Computed values

Calculations on Sr2ZnCdC4N8 (Amm2) with SevenNet-0 (machine-learned potential) yield a highest zone-center phonon frequency of the computed cell of 2246 cm⁻¹.
As measured, unstrained ZnS (cubic, F-43m) has an electronic permittivity of 5.13. As measured, unstrained ZnS (phase not stated) has a refractive index of 2.4 (at 532 nm). As measured, unstrained ZnS (wurtzite, P63mc) has a size of the birefringence of 0.004 (single crystal, at 1400 nm). With DFT-r2SCAN, we obtain for ZnS (P3m1) (+2.4% biaxial strain in the (0001) plane, other dimensions held) a lowest optical phonon frequency at Γ (imaginary shown as negative) of 34.46 cm⁻¹, a direction-averaged optical dielectric constant of 5.409, a polarization-averaged long-wavelength refractive index of 2.326 and a birefringence (n_e − n_o) of -0.011.
Calculations on VCo3Se4 (P-43m) with DFT-PBEsol yield a Poisson's ratio (Voigt–Reuss–Hill average) of 0.353, a longitudinal sound speed in the polycrystalline material of 3.738 km s⁻¹, a shear sound speed (polycrystalline) of 1.781 km s⁻¹ and an elastic Debye temperature θ_D of 228.1 K.
With SevenNet-l3i5 (machine-learned potential), we obtain for KCa2Cd2As3 (R-3m) a cell volume per atom of 30.1 Å3/atom.
With SOGGA, we obtain for Ce2O2Se (P-3m1) (on the lattice of Ce2O2S) an electronic DOS in a window of about ±0.2 eV centered on the Fermi energy of 2.047 states/eV per atom, a spin polarization near E_F of 65.19 % and a largest local magnetic moment (spin contribution) of 0.756 μ_B.
Calculations on Ca2Pd4SiGeAs2 (Amm2) with BEEF-vdW yield a cell volume per atom of 19.3 Å3/atom.
Calculations on KLaBaF6 (P-6) (on the lattice of KLaPbF6) with DFT-r2SCAN yield a computed energy band gap of 7.45 eV.
Calculations on AgNi2AlO4 (I-42m) (+1.2% biaxial strain in the (110) plane) with PBEsol+U yield a computed energy band gap of 0.00 eV.
When CsAuSe3 (C2/c) is measured, the volume is 31.67 Å³/atom (diffraction). Calculations on CsAuSe3 (C2/c) with PET-OMAD-S (machine-learned potential) yield a cell volume per atom of 29.8 Å3/atom.
Calculations on RbAlC2O6 (R-3) with DFT-r2SCAN yield a ΔH_f of -2.12 eV/atom.
Calculations on MgZnO2 (P-3m1) (+1% uniaxial strain along [0001]) with DFT-PBEsol yield an energy relative to the unstrained structure of 0.757 meV per atom and an axial stress under uniaxial loading (tensile positive) of 2.766 GPa.
With rev-vdW-DF2, we obtain for Sc2RuPd (P4/mmm) a lowest optical phonon frequency at Γ (imaginary shown as negative) of 125.4 cm⁻¹.